Calculated properties

Compound & Space group & System & measured & Method & Remark & Volume [Å3/atom] \\
\hline
monoclinic Mo₃Si₅Ge & C2 & - & - & HSE12 & - & 13.4 \\
tetragonal Ga₆IrCa & P4/mmm & - & - & MACE-MPA-0 (machine-learned potential) & - & 19.5 \\
Ta11W & Cmmm & - & - & r2SCAN meta-GGA & - & 17.9 \\
orthorhombic BiAuCs₂ & Cmcm & (001) in-plane biaxial strain of +1.5% & - & DFT (PBEsol) & - & 42.9 \\
orthorhombic NbTiSb & Pnma & - & - & r2SCAN meta-GGA & - & 19.2 \\
C12H4F4Cl2Se2 & P-1 & -1.5% uniaxial strain along [010] & - & HSE06+D3 & - & 14.1 \\
Sb3S4 & P63/m & - & - & r2SCAN meta-GGA & - & 25.2 \\
LaInCdTeSe2 & Pm & - & - & r2SCAN meta-GGA & - & 34.1 \\
Ta5WMn4 & P4/mmm & at 6 GPa & - & SevenNet-l3i5 (machine-learned potential) & - & 14.8 \\
vysotskite (PdS) & P42/m & +2.4% uniaxial strain along [100] & unstrained PdS (P42/m): volume = 17.07 Å³/atom (diffraction) & HSE06 hybrid DFT & - & 17.3 \\
CaSb & P63/mmc & +1.5% biaxial strain in the (0001) plane & - & SG4 & doubtful: the k-mesh, or the interpolation on it, may be too coarse & 32.4 \\
CsLi2I3 & P-4m2 & - & - & r2SCAN meta-GGA & - & 38.2 \\
tetragonal InCs₂Br₄Cl & I4mm & - & - & PET-OMat-S (machine-learned potential) & - & 43.5 \\
C6HCl2N3O6 & C2 & at 1.5 GPa & - & HSE06+D3 & - & 12.6 \\
rhombohedral discandium trisulfide (Sc₂S₃) & R-3m & - & - & HSE06+D3 & - & 22.6 \\
Ti2GaC MAX phase & P63/mmc & -3% biaxial strain in the (11-20) plane & - & DFT (PBEsol) & - & 12.8 \\
Hf2N & I41/amd & - & - & DFT-LDA & - & 14.9 \\
tetragonal Bi₂La₂Cs₂S & I4/mmm & - & - & PET-MAD-S 1.6 (machine-learned potential) & - & 44.3 \\
rhombohedral TlKI₂ & R-3m & P = 6 GPa & - & DFT (PBEsol) & - & 33.3 \\
rhombohedral Ga₂Co₄MnV & R-3m & R-3m atomic arrangement with 50% mixed pairs & - & r2SCAN meta-GGA & - & 11.7 \\
orthorhombic scandium sesquiselenide (Sc₂Se₃) & Fddd & +1.5% uniaxial deformation along [001] & - & MACE-MPA-0 (machine-learned potential) & - & 24.8 \\
tetragonal Cu₃Ti₂ & I4/mmm & (001) in-plane biaxial strain of -1% & unstrained Cu3Ti2 (I4/mmm): volume = 13.77 Å³/atom (diffraction) & SevenNet-l3i5 (machine-learned potential) & - & 13.9 \\
cubic ordered Ta₀.₂₅Nb₀.₇₅B & Pm-3m & - & - & HSE06 hybrid DFT & - & 12.0 \\
C40 tungsten silicide & - & +1% uniaxial deformation along [0001] & unstrained WSi2 (I4/mmm): volume = 13.48 Å³/atom (diffraction) & PET-OMat-S (machine-learned potential) & - & 13.7 \\
monoclinic Sn₈S₄SeTe₃ & C2/m & -1% uniaxial deformation along [001] & - & DFT (PBEsol) & - & 26.5 \\
tetragonal AlCuCoRu & P4mm & - & - & DFT (PBEsol) & - & 12.1 \\
orthorhombic Re₅Si & Cmmm & - & - & AM05 & - & 14.2 \\
Pb2CSn & Ama2 & +0.5% biaxial strain in the (001) plane & - & PET-OMAD-S (machine-learned potential) & - & 25.7 \\
tetragonal PbAu₃Sr & P4/nmm & - & - & r2SCAN meta-GGA & - & 25.1 \\
tetragonal PdV₂Si₂ & P4/mbm & - & - & DFT (PBEsol) & - & 13.3 \\
tetragonal ordered Mg₀.₂₅Zn₀.₇₅Ni & P4/mmm & - & - & optB86b-vdW & - & 12.2 \\
tetragonal CuPdCr₂ & P4/mmm & - & - & DFT (PBEsol) & - & 12.6 \\